In the lab, K3Ta3O6(BO3)2 (P-62m) shows a band gap of 4.0 eV (tungsten bronze).
Q: What does r²SCAN give for K3Ta3O6(BO3)2 (space group P-62m)?
A: The computed direct gap Eg,dir with spin-orbit coupling included is 3.31 eV.

Task: estimate the r²SCAN result for SrMg2P2 (space group P-3m1) (for T = 300 K).
Answer: intragrain lattice thermal conductivity along a for a grain size of 100 nm 5.1 W m-1 K-1, intragrain lattice thermal conductivity along b for a grain size of 100 nm 5.1 W m-1 K-1 and κL ∥ c (within one 100 nm grain) 3.3 W m-1 K-1

Q: What does r²SCAN + SOC give for electrons in La3Ga2AlO9 (space group P-3m1)?
A: The Seebeck coefficient at 300 K and a carrier concentration of 1e+18 cm⁻³ is -488 uV/K, the Seebeck coefficient at 300 K and a carrier concentration of 1e+19 cm⁻³ is -293 uV/K, the Seebeck coefficient at 300 K and a carrier concentration of 1e+20 cm⁻³ is -120 uV/K and the Seebeck coefficient at 300 K and a carrier concentration of 1e+21 cm⁻³ is -30 uV/K.

Task: estimate the r²SCAN result for ordered PbZr0.5Ti0.5O3 (space group P4mm) (remark: signs depend on the cell's orientation).
Answer: optical-phonon contribution to the Pockels tensor element r51 27.0 pm/V, optical-phonon contribution to the Pockels tensor element r13 5.78 pm/V and optical-phonon contribution to the Pockels tensor element r33 3.99 pm/V

Q: What does PBEsol + SOC give for LaPdSn (space group P-62m)?
A: The ρa(300 K) is 63 micro-ohm cm and the ρ (I ∥ c) at 300 K is 31 micro-ohm cm.

Task: estimate the r²SCAN+U result for CoCrWO6 (space group P4_2nm).
Answer: maximum phonon frequency 861 cm⁻¹, phonon band center 421 cm⁻¹, first-moment Debye temperature 807 K, largest frequency gap in the phonon band structure 73 cm⁻¹, zero-point energy correction 78.3 meV atom⁻¹ and constant-volume specific heat capacity at 298 K 0.406 J/g·K

Task: estimate the r²SCAN result for Li3GdP2 (space group P-3m1).
Answer: Li RMS displacement per axis at 0 K 0.089 angstrom, Gd RMS displacement per axis at 0 K 0.034 angstrom and P RMS displacement per axis at 0 K 0.051 angstrom

When Ca2Nb2O7 (Pna21) is measured, the volume is 12.72 Å³/atom (diffraction).
Q: What does r²SCAN give for Ca2Nb2O7 (space group C2/m)?
A: The atomic volume is 16 Å3/atom.

Task: estimate the HSE06 + SOC result for holes in Be2(BO3)(OH) (space group Pbca).
Answer: Seebeck coefficient at 300 K and a carrier concentration of 1e+18 cm⁻³ 638 uV/K, Seebeck coefficient at 300 K and a carrier concentration of 1e+19 cm⁻³ 440 uV/K, Seebeck coefficient at 300 K and a carrier concentration of 1e+20 cm⁻³ 246 uV/K and Seebeck coefficient at 300 K and a carrier concentration of 1e+21 cm⁻³ 73 uV/K

Task: estimate the HSE06 + SOC result for electrons in KH3PO3F (space group P21/c).
Answer: maximum PF/τ at 300 K 10 ×10¹⁰ W/(m K² s), maximum PF/τ at 600 K 22 ×10¹⁰ W/(m K² s) and maximum PF/τ at 900 K 29 ×10¹⁰ W/(m K² s)

Task: estimate the r²SCAN result for ordered Mg0.25Zn0.75O (space group Pmn2_1) (remark: signs depend on the cell's orientation).
Answer: piezoelectric coefficient d15 11.5 pC/N, piezoelectric coefficient d24 11.5 pC/N, piezoelectric coefficient d31 6.2 pC/N, piezoelectric coefficient d32 6.2 pC/N and piezoelectric coefficient d33 -13.1 pC/N

When RbSc(SeO3)2 (P63mc) is measured, the optical gap is 4.9 eV (298 K, UV-vis diffuse reflectance).
Q: What does r²SCAN give for RbSc(SeO3)2 (space group P6_3mc)?
A: The computed direct band gap is 4.73 eV.

Task: estimate the r²SCAN result for HgGa4P4Se (space group R3m).
Answer: Ga–P nearest-neighbor distance 2.36 angstrom, Ga–Se nearest-neighbor distance 2.41 angstrom and Hg–P nearest-neighbor distance 2.43 angstrom

Task: estimate the HSE06 + SOC result for valence-band holes in Zn3BeSe4 (space group I-42m).
Answer: Seebeck coefficient at 300 K and a carrier concentration of 1e+18 cm⁻³ 492 uV/K, Seebeck coefficient at 300 K and a carrier concentration of 1e+19 cm⁻³ 299 uV/K, Seebeck coefficient at 300 K and a carrier concentration of 1e+20 cm⁻³ 132 uV/K and Seebeck coefficient at 300 K and a carrier concentration of 1e+21 cm⁻³ 43 uV/K

Task: estimate the r²SCAN result for lanthanum copper oxysulfide (space group P4/nmm).
Answer: clamped-ion dielectric permittivity ε(∞) 6.67, ionic part of the relative permittivity 14.1, refractive index 2.58, birefringence Δn 0.199, R (below Eg) 0.195 and high-frequency polarizability α∞ 10.5 Å³ per formula unit

Task: estimate the r²SCAN result for KGa(SeO3)2 (space group Pnma).
Answer: first moment of the normalized potassium partial phonon density of states 116 cm⁻¹, first moment of the normalized gallium partial phonon density of states 219 cm⁻¹, first moment of the normalized selenium partial phonon density of states 263 cm⁻¹ and first moment of the normalized oxygen partial phonon density of states 440 cm⁻¹